crystal & symmetry & case & method & remark & result & experiment \\
\hline
MnNi5Cu6 & No. 71 & 9 GPa & MACE-MPA-0 (machine-learned potential) & - & volume 11.1 Å^3/atom & - \\
HfPd2Co & No. 123 & - & RPA@PBEsol & doubtful: it includes the strain energy of another functional's geometry & formation energy per atom -0.58 eV per atom & - \\
Sc3Al & No. 221 & - & r2SCAN-L & - & electronic DOS in a window of about ±0.4 eV centered on the Fermi energy 1.299 states/eV per atom & - \\
Sr2HfPtO6 & Fm-3m & at 5 GPa & DFT-HSE06 & - & volume 12.6 Å^3/atom & - \\
Mo3S4Se2 & Cm & +3% biaxial strain in the (001) plane & PET-OMat-S+D3(BJ) (machine-learned potential) & - & strain energy 9.705 meV/atom; avg. in-plane stress (+ = tension) 2.689 GPa & - \\
tantalum ditelluride (TaTe2) & No. 194 & - & LDA (VWN) & - & computed electronic band gap 0.00 eV & TaTe2 (C2/m): band gap = 0 eV (metallic, no gap) \\
W3VCrN5 & No. 160 & - & HSE12s & not the ground state & computed electronic band gap 0.00 eV & - \\
Cs2InF5 & P4/mmm & -1.5% biaxial strain in the (001) plane & DFT-HSE06 & - & lattice parameter a 6.663 Å; length of lattice vector c 4.281 Å; mass density 4.155 g/cm^3; ⟨d_NN⟩ 2.351 Å; shortest Cs–X distance (X in the first shell) 3.197 Å; largest Cs–ligand distance in the first coordination shell 3.332 Å & - \\
TiPd3 & Pmmn & - & LAK & doubtful: the average over energy may be far from the value at the Fermi level itself, and can even change the other way & electronic DOS in a window of about ±0.2 eV centered on the Fermi energy 0.492 states/eV per atom & - \\
Ti2Ta5 & No. 139 & - & PET-OMAD-S (machine-learned potential) & - & volume 17.3 Å^3/atom & - \\
LiBa2CuO4 & P4/mmm & - & N12 & - & Voigt–Reuss–Hill shear modulus 37.35 GPa; Hill Young's modulus E_H 98.35 GPa; elastic stiffness constant C11 183.8 GPa; elastic stiffness constant C12 34.76 GPa; elastic stiffness constant C13 49.24 GPa & - \\
Cu2P2O7 & P21/c & - & DFT-HSE06 & - & maximum site-projected spin moment 0.798 μ_B & - \\
C20H8S2 & No. 14 & - & SCAN+rVV10 & doubtful & directional harmonic mean hole mass ⟨1/m_h*⟩⁻¹ 2.667 m_e & - \\
V3Nb7 & No. 12 & - & SevenNet-l3i5 (machine-learned potential) & - & min. optical phonon freq. at Γ (imag. as negative) 58.48 cm-1 & - \\
Ba2SH2 & I4/mmm & - & PET-MAD-S 1.6 (machine-learned potential) & - & Voigt–Reuss–Hill shear modulus 20.82 GPa; Hill Young's modulus E_H 53.28 GPa; elastic stiffness constant C11 87.35 GPa; elastic stiffness constant C12 10.79 GPa; elastic stiffness constant C13 21.09 GPa; elastic stiffness constant C33 82.28 GPa & - \\
Pt4TiSSe9 & No. 156 & at the lattice parameters of Hf4TiSSe9 & rVV10 & - & ⟨d_NN⟩ 2.559 Å; average of the 6 shortest interatomic distances from the Pt site 2.561 Å & - \\
antimony selenobromide (SbSeBr) & No. 156 & - & r2SCAN+D3(BJ) & - & onset energy of strong light absorption (abs. coeff. 10/μm) 2.022 eV; reflectivity R(λ = 589 nm) 36.43 %; index of refraction at 589 nm 3.962; optical constant k at λ = 589 nm 0.555; index of refraction at 193 nm 0.846; optical constant k at λ = 193 nm 1.737 & - \\
C7H8S & No. 4 & +1.2% isotropic strain within the (010) plane & r2SCAN+D3(BJ) & - & effective mass of electrons 1.37 m_e & - \\
Cs2Na2Mg4Sb3As & No. 107 & - & DFT-PBEsol & - & formation energy per atom -0.55 eV per atom & - \\
wurtzite mercury sulfide & No. 186 & - & PET-OMat-S (machine-learned potential) & - & elastic stiffness constant C44 14.01 GPa; Poisson's ratio (Voigt–Reuss–Hill average) 0.356; longitudinal sound velocity v_l (polycrystalline) 3.163 km s⁻¹; aggregate shear-wave velocity V_S 1.496 km s⁻¹; Θ_D (elastic) 167.0 K & HgS (cinnabar, P3121): longitudinal speed of sound = 2.4 km/s, transverse speed of sound = 1.27 km/s; HgS (phase not stated): Debye temperature = 152 K (calorimetric, extrapolated to 0 K) \\
SrPbMo2O8 & I-4 & +0.8% uniaxial strain along [001] & DFT-HSE06 & - & computed electronic band gap 4.40 eV & - \\
NiAgCu6 & No. 25 & -1% isotropic strain within the (010) plane & DFT-HSE06 & - & computed electronic band gap 0.00 eV & - \\
Bi2SbTe4 & No. 74 & - & PET-OMat-S (machine-learned potential) & - & volume 36.0 Å^3/atom & - \\
Mg2Zn3S2Se3 & No. 44 & - & DFT-r2SCAN & - & formation energy per atom -1.14 eV per atom & - \\